Computed values

At the SCAN level, Ga₂Li₂Sr [I4/mmm] shows a volume per atom of 22.0 Å³ per atom.
At the DFT (LDA) level, hcp Ir (under biaxial strain of +1% in the (0001) plane) shows a volume per atom of 14.0 Å³ per atom. In the lab, unstrained Ir (Fm-3m) shows a volume of 14.15 Å³/atom (diffraction).
According to DFT-r2SCAN, Ti [P6/mmm] (+3% biaxial strain in the (10-10) plane) has a volume per atom of 17.7 Å³ per atom. Experimentally, unstrained Ti (P63/mmc) has a volume of 17.64 Å³/atom (diffraction).
At the DFT-PBE level, AsBiNbTa [Imm2] shows a volume per atom of 20.4 Å³ per atom.
At the DFT-PBEsol level, HgMgTe₂ [Imma] shows a volume per atom of 26.7 Å³ per atom.
According to DFT-PBEsol, B₂CdSbSc₆ [P4/mmm] (uniaxially strained by +2.4% along [001]) has a volume per atom of 20.0 Å³ per atom.
According to PBE+D3(BJ), MoAsI [R3m] has a volume per atom of 21.2 Å³ per atom.
According to DFT-PBE, GeMoSi₅W₂ [Cm] has a volume per atom of 14.0 Å³ per atom.
According to MACE-MPA-0 (machine-learned potential), MgNiPCl [I-4m2] has a volume per atom of 18.3 Å³ per atom.
At the DFT-PBEsol level, GeNi₂SiTi₂ [P2₁/m] shows a volume per atom of 13.2 Å³ per atom.
At the rev-vdW-DF2 level, C₆PbSi₃ [R3m] shows a volume per atom of 11.2 Å³ per atom.
At the PET-OMat-S (machine-learned potential) level, Cr₄Mo₃N₈Zr [Cm] (uniaxially strained by -2.4% along [010]) shows a volume per atom of 9.4 Å³ per atom.
According to PET-MAD-S 1.6 (machine-learned potential), PZnZr [P6̄2m] (uniaxially strained by -1.2% along [0001]) has a volume per atom of 15.8 Å³ per atom.
According to DFT (LDA), SSeZn₂ [P3m1] (under biaxial strain of -0.75% in the (0001) plane) has a volume per atom of 19.9 Å³ per atom.
At the PBE+U level, B₆Eu₂Rh₈Sr [Fmmm] shows a volume per atom of 14.1 Å³ per atom.
At the DFT-PBE level, Pb₄SSe₃ [P4/mmm] shows a volume per atom of 29.2 Å³ per atom.
At the DFT-PBEsol level, HfO₆PbSrTi [I4̄] (under biaxial strain of -1% in the (100) plane) shows a volume per atom of 12.6 Å³ per atom.
At the rigid-ion Morse (force field) level, CaCoO2 [P4/mmm] (-1.6% uniaxial strain along [100]) shows a volume per atom of 12.1 Å³ per atom.
At the r²SCAN+D3(BJ) level, TiSnS4 [P3m1] shows a volume per atom of 21.3 Å³ per atom.
At the DFT-PBE level, Cd₃MgSe₄ [Amm2] shows a volume per atom of 29.1 Å³ per atom.
At the DFT-PBE level, HfO₄Zr [Pc] (uniaxially strained by +2% along [010]) shows a volume per atom of 11.6 Å³ per atom.
At the RPBE level, SSn₂Te [P4/mmm] (pressure: 2 GPa) shows a volume per atom of 29.0 Å³ per atom.
At the DFT-PBE level, Cs₃NbO₈ [I4̄2m] shows a volume per atom of 20.1 Å³ per atom.
According to RPBE, KYS2 [R-3m] (at 1 GPa) has a volume per atom of 26.6 Å³ per atom. In experiments on KYS2 (R-3m) at ambient pressure, the volume is 25.54 Å³/atom (293 K, diffraction).
According to MACE-MPA-0 (machine-learned potential), CdZnSn2O6 [R3] has a volume per atom of 12.7 Å³ per atom.
At the DFT (LDA) level, AsB₃O₆ [C2] (uniaxially strained by +3% along [001]) shows a volume per atom of 10.6 Å³ per atom.
At the PET-OMat-S (machine-learned potential) level, ZnGeN2 [P3m1] shows a volume per atom of 12.0 Å³ per atom. Experiment gives ZnGeN2 (Pna21) a volume of 11.40 Å³/atom (diffraction).
At the DFT-PBEsol level, Ag₂PdSn [P3m1] shows a volume per atom of 17.9 Å³ per atom.
According to DFT-PBE, GaN₄Sc₃ [P4/mmm] has a volume per atom of 11.2 Å³ per atom.
At the PET-OMat-S (machine-learned potential) level, O₁₀Ta₃V [Pm] (under biaxial strain of +3.6% in the (001) plane) shows a volume per atom of 14.4 Å³ per atom.
According to DFT-PBEsol, MnVAs2Br2 [Pm] (at 1.5 GPa) has a volume per atom of 19.4 Å³ per atom.
At the DFT-PBE level, YLuSi2O7 [C2] shows a volume per atom of 13.1 Å³ per atom.